formula & space group & case & experiment & method & remark & result \\
\hline
L12 Pd₃Fe & Pm-3m, cubic & - & ordered moment = 3 μB (Cu3Au (L1_2) type, ordered, for Fe, extrapolated to 0 K, neutron diffraction and magnetization) & DFT (PBEsol) & - & DOS within ~0.2 eV of E_F 0.915 states/eV per atom; spin polarization near E_F -49.36 %; largest single-site spin moment (m_max) 3.244 μB \\
InLiO (110) & P4/mmm, tetragonal & t_film = 6.2 Å & - & DFT (PBE) & doubtful: it includes the strain energy of another functional's geometry & γ_surf 0.32 J/m² \\
3R-MoSe2 & R3m & sheet, 1 layer & - & DFT-LDA & - & hole conductivity effective mass (directional harmonic mean) 0.629 m0 \\
GST-225 (010) & Cm, monoclinic & t_film = 9.0 Å & - & SevenNet-l3i5 (machine-learned potential) & - & γ_surf 0.13 J/m² \\
TiSnS₂Se₂ & Pm, monoclinic & two-dimensional crystal, 4 ML & - & PBE+D3(BJ) & doubtful & cleaving energy 0.37 J/m² \\
SrBiO₂Cl & Cmcm, orthorhombic & - & - & SevenNet-l3i5 (machine-learned potential) & - & E_f -2.03 eV atom⁻¹ \\
In₂GaAlSb₄ & P3m1, trigonal & neutral Sb(Ga) center, 32-atom supercell, referenced to the pure elements & - & PET-OMat-S (machine-learned potential) & - & energy of formation 1.11 eV \\
hafnium trialuminide & C2/m, monoclinic & - & - & PW91 & - & DOS within ~0.4 eV of E_F 0.270 states/eV per atom \\
CoNiSi₂ (100) & Pmn2₁, orthorhombic & t_film = 6.3 Å & - & DFT (PBEsol) & - & workfunction 4.81 eV \\
MnCo₂Pd (110) & P4mm, tetragonal & t_film = 7.8 Å & - & DFT (PBE) & - & γ_surf 1.85 J/m² \\
ThAl₂ & Fd-3m, cubic & Ni(Al) center, substituted fraction x = 1/16 & - & r2SCAN+rVV10 & - & substitution energy 0.10 eV \\
GaBP2 & P3m1 & - & - & DFT-LDA & doubtful: the gap is so narrow that the bands may be inverted & electron effective mass m* 0.33 m0 \\
Mo₃SeS₂Te₃ & - & two-dimensional crystal & - & r2SCAN meta-GGA & doubtful & E_vac − E_CBM 4.13 eV \\
W₄Se₇S & R3m, rhombohedral & two-dimensional crystal, 2 ML & - & HSE06@PBE & doubtful & E_vac − E_CBM 3.21 eV \\
boron nitride & P-6m2, hexagonal & neutral Va(N) center (site 2 of 2), supercell of 48 atoms & undoped BN (P-6m2): optical gap = 6.04 eV (deep-UV cryogenic micro-photoluminescence of the exciton) & HSE06 hybrid DFT & - & calculated max. energy gap near E_F 3.163 eV; calculated ε(lowest unoccupied) − ε(highest occupied) 0.769 eV; M_tot per cell 1 μB; largest single-site spin moment (m_max) 0.099 μB \\
TiNiSi2 & Pmmn & (100) surface, 7.7 Å film & - & DFT (PBEsol) & - & workfunction 4.64 eV \\
PbSiGe₂ (11-20) & R3m, rhombohedral & t_film = 8.5 Å & - & DFT (PBE) & - & γ_surf 0.59 J/m² \\
rock-salt GeC & Fm-3m & - & - & DFT (PBEsol) & - & volume 10.2 Å³ per atom \\
Cd₂ZnTe₃ & I-4m2, tetragonal & neutral Zn(Cd) center, supercell of 30 atoms & - & DFT (PBEsol) & - & average nearest-neighbor outward relaxation at the defect site -0.145 Å; largest displacement of a host atom 0.157 Å \\
HfPt2S6 & C2/m & sheet, 2 layers & - & PBE+D3(BJ) & - & cleaving energy 0.45 J/m² \\
ZrPtGe (110) & F-43m, cubic & t_film = 10.8 Å & - & DFT (PBEsol) & - & ⟨d_NN⟩ 2.589 Å; vertical distance between the film's topmost and bottommost nuclei 8.712 Å; minimum interatomic distance 2.516 Å \\
CdHgZnTe₃ (010) & Imm2, orthorhombic & t_film = 4.6 Å & - & HSE06@PBE & - & calculated VBM–CBM gap 2.26 eV \\
MgTe₃ (100) & P-42₁m, tetragonal & t_film = 7.8 Å & - & HSE06 hybrid DFT & doubtful: the cells may differ in a second way, such as a distortion that only some of them made, so their differences needn't come from the stated change & calculated minimum direct energy gap 1.303 eV \\
Ti₇WC₄ & R3m, rhombohedral & neutral Va(C) center (next to 5 Ti and 1 W), supercell of 24 atoms & - & optB88-vdW & - & DOS within ~0.4 eV of E_F 0.744 states/eV per atom \\